crystal	symmetry	system	experiment	theory	remark	result
monoclinic MnSnN2	No. 12	-	-	DFT-PBE	-	electronic density of states near the Fermi level (within about 0.4 eV) 0.096 states/eV per atom; highest spin magnetic moment among all atomic sites 4.279 Bohr magnetons
tetragonal CaLa2Cu2O6	No. 139	-	-	PBE+D3	-	electronic density of states near the Fermi level (within about 0.4 eV) 0.157 states/eV per atom
trigonal CdMn3Se4	No. 156	(0001) biaxial strain, ε = +2.4%	-	DFT-r2SCAN	-	highest spin magnetic moment among all atomic sites 4.498 Bohr magnetons
tetragonal V2RuFe	No. 123	(100) biaxial strain, ε∥ = +1.6%, ε⊥ = 0	-	DFT-PBE	-	electronic density of states near the Fermi level (within about 0.2 eV) 1.174 states/eV per atom; DOS spin polarization near EF 40.15 %; highest spin magnetic moment among all atomic sites 1.513 Bohr magnetons
rhombohedral Al2CTe	No. 160	uniaxial ε_[1-100] = -3%, ε⊥ = 0	-	DFT-PBEsol	-	E_strain 7.910 meV/atom; σ_uniaxial (tensile > 0) -4.324 GPa
HgZnS2	P63mc	-	-	TPSS	-	theoretical smallest valence-to-conduction band gap at the same k-point 0.560 eV
CuO	P63/mmc	-	-	PBE+D3(BJ)	doubtful	electronic density of states near the Fermi level (within about 0.4 eV) 0.940 states/eV per atom
orthorhombic HfTiO4	No. 26	(100) biaxial strain, ε = -1.5%	unstrained HfTiO4 (Pbcn): density 7.21 g/cm³	DFT-r2SCAN	-	lattice parameter a 3.876 angstrom; lattice parameter b 9.191 angstrom; lattice constant c 6.042 angstrom; ρ_calc 4.480 g/cm³; avg. NN distance rNN 1.895 angstrom; min. Hf–1NN distance 1.921 angstrom
MoWO6	P4mm	-	-	SevenNet-0 (machine-learned potential)	without LO-TO splitting	top zone-centre optical mode 924 cm-1
trigonal Hf4ZrS2Se8	No. 164	-	-	PET-OMAD-S+D3(BJ) (machine-learned potential)	-	ΔHf -1.4 eV per atom
cubic TiNbRu2	No. 225	-	-	r²SCAN+rVV10	-	ΔHf -0.5 eV per atom
tetragonal VGeSi	No. 99	-	-	DFT-r2SCAN	-	electronic density of states near the Fermi level (within about 0.4 eV) 0.420 states/eV per atom
cubic perovskite BaZrO3	-	uniaxially strained by +0.8% along [111]	unstrained BaZrO3 (perovskite, Pm-3m): static permittivity 43 (298 K)	DFT (LDA)	doubtful	static relative permittivity 56
PdCuSnBi	Pmm2	on the lattice of AuCuSnBi	-	WC	-	electronic density of states near the Fermi level (within about 0.2 eV) 0.516 states/eV per atom
HfSSe	R3m	-1% uniaxial strain along [1-100]	-	DFT-PBE	-	volume 25 Å3/atom
Be2ZnCl6	C222	-	-	DFT-r2SCAN	-	ρ_calc 1.948 g/cm³; avg. NN distance rNN 2.053 angstrom; lattice parameter a 6.468 angstrom; lattice parameter b 10.85 angstrom; lattice constant c 7.198 angstrom; average distance from the Cl site to the atoms in its nearest-neighbour shell 2.031 angstrom
monoclinic Cd2SSe	No. 8	-	-	DFT-PBEsol	-	theoretical bandgap energy 0.7 eV
tetragonal YLaN2	No. 123	-	-	PET-MAD-S 1.6 (machine-learned potential)	-	ΔHf -1.7 eV per atom
trigonal ScGe2SbTe5	No. 156	(0001) biaxial strain, ε = +1.2%	-	rev-vdW-DF2	-	theoretical bandgap energy 0.4 eV
monoclinic InAl3O6	No. 8	-	-	HSE06@PBE	-	theoretical smallest valence-to-conduction band gap at the same k-point 5.040 eV
orthorhombic AuAgGa4	No. 31	-	-	DFT-PBEsol	-	volume 18 Å3/atom
PdPtSi2	Pmc21	on the lattice of PdNiSi2	-	SCAN	-	electronic density of states near the Fermi level (within about 0.2 eV) 0.218 states/eV per atom
monoclinic Ti2TaNb2N5	No. 12	-	-	DFT-PBEsol	-	volume 10 Å3/atom
Ca2SO	P4/mmm	-	-	SevenNet-0 (machine-learned potential)	-	ΔHf -2.3 eV per atom
monoclinic Si2CO6	No. 5	-	-	SevenNet-l3i5 (machine-learned potential)	-	B0 72 GPa
AsSbSe2Te	-	nanosheet	-	PW91	doubtful	conduction band minimum below the vacuum level 4.7 eV
monoclinic SiGe5Sb8	No. 6	-	-	DFT (LDA)	-	volume 29 Å3/atom
orthorhombic NaBH4	No. 63	-	NaBH4 (Fm-3m): formation enthalpy -188.6 kJ/mol (298 K)	PBE+D3(BJ)	doubtful: the cell isn't fully relaxed	ΔHf -0.4 eV per atom
YCuSe2	P21/c	+3% biaxial strain in the (100) plane, other dimensions held	-	DFT-PBEsol	-	avg. NN distance rNN 2.547 angstrom; min. Se–1NN distance 2.432 angstrom; largest Se–ligand distance in the first coordination shell 2.625 angstrom
h-BN	-	(0001) biaxial strain, ε = -3%	unstrained BN (P63/mmc): volume 9.04 Å³/atom (diffraction)	optB88-vdW	-	volume 8 Å3/atom
orthorhombic FeSbAs	No. 31	(001) biaxial strain, ε = +0.5%	-	DFT-PBE	-	volume 18 Å3/atom
monoclinic NaBSe2	No. 8	under 5 GPa pressure	-	PBE+D3	-	theoretical bandgap energy 0.0 eV